DFT results

Task: estimate the GLLB-SC result for vacancy-ordered double perovskite Cs<sub>2</sub>TeCl<sub>6</sub>.
Answer: calculated E<sub>g</sub>^dir 4.270 eV

Task: estimate the r2SCAN result for ordered Ga<sub>0.4</sub>Al<sub>0.6</sub>Sb (R3m).
Answer: calculated E<sub>g</sub>^dir 0.889 eV

Q: What does PBE give for a sheet of BiInSb<sub>4</sub>Te<sub>9</sub> (-1.6% in-plane biaxial strain)?
A: The calculated E<sub>g</sub>^dir is 0.800 eV.

Q: What does PBE0@PBE give for CsKGe<sub>2</sub>Br<sub>6</sub> (Pm)?
A: The calculated E<sub>g</sub>^dir is 4.834 eV.

Task: estimate the PBE result for Ta<sub>3</sub>VO<sub>10</sub> (Pm).
Answer: calculated E<sub>g</sub>^dir 1.510 eV

Q: What does LDA give for W<sub>2</sub>Mo<sub>2</sub>S<sub>5</sub>Se<sub>3</sub> (Pm) (+2.4% axial strain in the [100] direction)?
A: The calculated E<sub>g</sub>^dir is 1.265 eV.

Task: estimate the PBEsol result for S (P3<sub>1</sub>21).
Answer: calculated E<sub>g</sub>^dir 2.279 eV

Task: estimate the LDA result for Al4Se3S (P3m1) (-1% biaxial strain in the (0001) plane).
Answer: calculated E<sub>g</sub>^dir 2.263 eV

Task: estimate the WC result for ScTaO<sub>4</sub> (P-4m2) (at a pressure of 8 GPa).
Answer: calculated E<sub>g</sub>^dir 3.020 eV

Q: What does BLYP give for InGa5P5As (P3m1) (+2% uniaxial strain along [0001])?
A: The calculated E<sub>g</sub>^dir is 0.549 eV.

Q: What does HSE03 give for wurtzite GaP?
A: The calculated E<sub>g</sub>^dir is 1.915 eV.
Measurements on GaP (P63mc) find a band gap of 2.19 eV (nanostructure, film, 10 K, photoluminescence excitation).

Q: What does PBE give for ordered Mg<sub>0.25</sub>Zn<sub>0.75</sub>O (P3m1) (uniaxial strain ∥ [0001]: -3%, transverse dimensions constant)?
A: The calculated E<sub>g</sub>^dir is 1.220 eV.
Measurements on Mg0.25Zn0.75O (alloy, wurtzite, P63mc) find a band gap of 3.8 eV (film, 300 K, optical absorption).

Task: estimate the PBE0 result for ScGaAl<sub>2</sub>N<sub>4</sub> (P-42m) (sheared by +0.75% between the [001] and [100] axes).
Answer: calculated E<sub>g</sub>^dir 5.461 eV

Task: estimate the vdW-DF result for Ca<sub>2</sub>SnGeF<sub>8</sub> (P4mm).
Answer: calculated E<sub>g</sub>^dir 3.966 eV

Q: What does PBE0 give for MgCdTe2 (P3m1)?
A: The calculated E<sub>g</sub>^dir is 2.886 eV.

Task: estimate the optB88-vdW result for GaY<sub>2</sub>BN<sub>4</sub> (Pm).
Answer: calculated E<sub>g</sub>^dir 1.894 eV

Task: estimate the PBEsol result for sphalerite ZnSe (under biaxial strain of +3% in the (001) plane).
Answer: calculated E<sub>g</sub>^dir 0.999 eV
When unstrained ZnSe (F-43m) is measured, the band gap is 2.69 eV.

Q: What does HSE06 give for ZrSn<sub>3</sub>S<sub>8</sub> (Pm) (in the TiSn<sub>3</sub>S<sub>8</sub> lattice)?
A: The calculated E<sub>g</sub>^dir is 1.524 eV.

Task: estimate the HSEsol result for HfSiC<sub>2</sub> (P3m1).
Answer: calculated E<sub>g</sub>^dir 1.603 eV

Task: estimate the GW (G₀W₀@PBE) result for ordered Sn<sub>0.5</sub>Ge<sub>0.5</sub>O<sub>2</sub> (Cmmm) (under biaxial strain of -1% in the (001) plane).
Answer: calculated E<sub>g</sub>^dir 2.791 eV

Q: What does r2SCAN+D3(BJ) give for InGa3Al2N6 (P3m1) (+2.25% biaxial strain in the (0001) plane)?
A: The calculated E<sub>g</sub>^dir is 1.482 eV.

Q: What does LAK give for SnZrO<sub>3</sub> (Pm-3m)?
A: The calculated E<sub>g</sub>^dir is 2.308 eV.

Q: What does PBE+D3(BJ) give for AlOCl (Pmmn) (+2% axial strain in the [100] direction)?
A: The calculated E<sub>g</sub>^dir is 5.864 eV.

Q: What does HSE06@PBE give for RbSbO<sub>2</sub> (C2/c)?
A: The calculated E<sub>g</sub>^dir is 3.196 eV.